Calculated properties

| formula | space group | case | experimental value | method | remark | result |
|---|---|---|---|---|---|---|
| Fe-Rh-Pt compound FeRhPt4 | Amm2, #38 | - | - | SCAN | - | total magnetic moment per atom 0.98 μB/atom |
| Sn7Se6Te | C2/m, #12 | - | - | PET-OMat-S (machine-learned potential) | - | mean atomic volume 28.5 Å3/atom |
| MgPb4S3Se2 | I4/mmm, #139 | - | - | DFT-PBEsol | - | formation energy per atom -0.67 eV atom⁻¹ |
| osmium cobalt germanide Os2CoGe | F-43m, #216 | - | - | TASK | - | DOS within ~0.2 eV of E_F 0.642 states/eV per atom; average v_F 4.041 10⁵ m/s; spin polarization around the Fermi energy 16.68 %; largest local magnetic moment (spin contribution) 1.901 μB |
| Co2HfGe2 | I4/mmm | - | - | rVV10 | - | DOS within ~0.2 eV of E_F 0.680 states/eV per atom |
| tungsten selenide W5Se2 | I4/mmm, #139 | - | - | GFN1-xTB (tight binding) | doubtful: it relaxed to a cell whose proportions differ from the given one's by over 8% | mean atomic volume 17.9 Å3/atom |
| cesium magnesium lead arsenide CsMg2Pb2As3 | Pmmm, #47 | - | - | DFT (LDA) | - | DOS within ~0.2 eV of E_F 0.124 states/eV per atom |
| Cu-In-Sn compound CuInSn | R3m, #160 | - | - | DFT-r2SCAN | - | DOS within ~0.2 eV of E_F 0.400 states/eV per atom; average v_F 11.01 10⁵ m/s |
| Sr-Pd-In-Ga compound SrPdIn3Ga | Cm, #8 | -1.5% [010] uniaxial strain | - | DFT-HSE06 | - | calculated band gap E_g 0.00 eV |
| Al3B4P5As2 | Imm2, #44 | (010) biaxial strain, ε = -1.5% | - | DFT-r2SCAN | - | lattice constant a 3.438 Å; unit-cell edge length b 3.528 Å; length of lattice vector c 35.53 Å; volumetric mass density 3.305 g/cc; nearest-neighbor distance averaged over all atoms 2.128 Å; shortest center-to-vertex distance in the Al coordination polyhedron 2.274 Å |
| Pt4AsN7 | R3, #146 | - | - | DFT-PBEsol | - | effective mass of electrons 0.29 m_0 |
| Ga5N2As2Sb | R3m, #160 | - | - | PET-OMAD-S (machine-learned potential) | without LO-TO splitting | highest optical phonon frequency at Γ 591 cm-1 |
| titanium chromium nitride Ti4CrN4 | I4/m, #87 | - | - | DFT-r2SCAN | - | formation energy per atom -1.62 eV atom⁻¹ |
| YGe3 | Cmcm | +2% biaxial strain in the (100) plane | - | SevenNet-l3i5 (machine-learned potential) | - | mean atomic volume 21.4 Å3/atom |
| C8H20Cu2I2N4S4 | P-1 | at 2 GPa | - | HSE06+D3 | - | calculated E_g (direct) 3.269 eV |
| CdZrSi2O7 | C2 | -3% uniaxial strain along [100] | - | DFT-HSE06 | - | effective mass of electrons 0.55 m_0 |
| hafnium niobium vanadium nitride HfNb5VN7 | I4mm, #107 | - | - | MACE-MPA-0 (machine-learned potential) | without LO-TO splitting | highest optical phonon frequency at Γ 605 cm-1 |
| LaIrPdSb2 | P4/nmm | -3% uniaxial strain along [001] | - | DFT-r2SCAN | - | lattice constant a 4.694 Å; length of lattice vector c 10.12 Å; volumetric mass density 10.14 g/cc; nearest-neighbor distance averaged over all atoms 2.783 Å; shortest center-to-vertex distance in the Ir coordination polyhedron 2.578 Å; longest Ir–X distance (X = first-shell neighbor) 2.615 Å |
| Cr3HfCN3 | P4/mmm, #123 | - | - | DFT-HSE06 | - | calculated band gap E_g 0.00 eV |
| BaNb5O8 | P4/m | - | - | DFT (LDA) | doubtful: it includes the strain energy of another functional's geometry | formation energy per atom -2.85 eV atom⁻¹ |
| In2Al3As4Sb | I-4m2, #119 | - | - | DFT-r2SCAN | - | formation energy per atom -0.44 eV atom⁻¹ |
| lutetium indium sulfide LuInS3 | Cmc2_1, #36 | - | - | HSE06+D3(BJ) | - | calculated E_g (direct) 2.947 eV; median energy of optical transitions 6.892 eV |
| C3H9Br2IO | C2/c, #15 | - | - | DFT-PBEsol | - | mean O-site bond distance (CN = 3) 1.468 Å |
| D022 NbPd3 | - | (110) biaxial strain, ε = -1.5% | unstrained NbPd3 (I4/mmm): a = 3.87, c = 7.96 Å (diffraction) | DFT-r2SCAN | - | lattice constant a 3.902 Å; length of lattice vector c 7.908 Å; volumetric mass density 11.37 g/cc; nearest-neighbor distance averaged over all atoms 2.720 Å; shortest center-to-vertex distance in the Nb coordination polyhedron 2.720 Å; longest Nb–X distance (X = first-shell neighbor) 2.798 Å |
| indium sulfide In3S4 | Fd-3m, #227 | - | - | DFT-r2SCAN | - | formation energy per atom -0.70 eV atom⁻¹ |
| In3BN2P2 | P3m1, #156 | at 6 gigapascals | - | DFT-r2SCAN | - | DOS within ~0.2 eV of E_F 0.079 states/eV per atom |
| akimotoite (MgSiO3) | R-3 | +3% biaxial strain in the (11-20) plane | unstrained MgSiO3 (enstatite (orthorhombic)): refractive index 1.65 (at 589 nm, single value) | B3LYP | - | strong-absorption onset (α = 10 μm⁻¹) 8.644 eV; power reflection coefficient at 589 nm 6.154 %; refractive index at 589 nm 1.660; extinction coefficient at 589 nm 0.000; refractive index at 193 nm 1.783; extinction coefficient at 193 nm 0.000 |
| Hf2SnS5Se | P3m1 | +3% biaxial strain in the (0001) plane | - | HSE06+D3 | - | effective mass of electrons 0.57 m_0 |
| potassium aluminum telluride KAlTe2 | Cccm, #66 | - | - | AM05 | doubtful: it includes the strain energy of another functional's geometry | energy relative to the C2/c phase 41.91 meV atom⁻¹ |
| Au3Sn4 | R-3m | - | - | DFT-HSE06 | - | calculated band gap E_g 0.00 eV |
| Co-Ag-Al compound CoAgAl2 | Fm-3m, #225 | at 2.5 gigapascals | - | PET-OMat-S (machine-learned potential) | - | mean atomic volume 13.7 Å3/atom |
| barium lutetium sulfide Ba2Lu2S5 | Ima2, #46 | - | - | BLYP | - | effective mass of electrons 0.41 m_0 |